Computed values

- orthorhombic Mn3NP (Cmcm): BLYP net spin moment 1.11 μB/atom
- tetragonal Al3CoRh2 (P4/mmm): HSE net spin moment 0.12 μB/atom
- trigonal MnLaSbO6 (P312), -1% biaxial strain in the (0001) plane: HISS net spin moment 0.33 μB/atom
- monoclinic In2CoSr2O6 (C2/m): r²SCAN net spin moment 0.27 μB/atom
- hexagonal Ni7Ge (P-6m2): r2SCAN-L net spin moment 0.35 μB/atom
- CrB-type MnB: r2SCAN+SOC net spin moment 1.01 μB/atom; vs experimental value: saturation moment per atom 0.77 μB (10 K, vibrating-sample magnetometry)
- Cu4FeSi2S7 (C2): TASK (remark: not the ground state) net spin moment 0.29 μB/atom
- monoclinic NbTaFeO6 (Cm), spins parallel: GGA-PBEsol net spin moment 0.44 μB/atom
- tetragonal PtCo2W (I-4m2), spins alternating (100) planes: GGA-PBEsol net spin moment 0.00 μB/atom
- rhombohedral CoOsZr2 (R-3m), +3% biaxial strain in the (110) plane, other dimensions held: HSE (remark: not the ground state) net spin moment 0.00 μB/atom
- Ca3NiMnO6 (R-3c): r²SCAN (remark: not the ground state) net spin moment 0.45 μB/atom
- tetragonal V2ZnO4 (I4_1/amd): AM05 net spin moment 0.00 μB/atom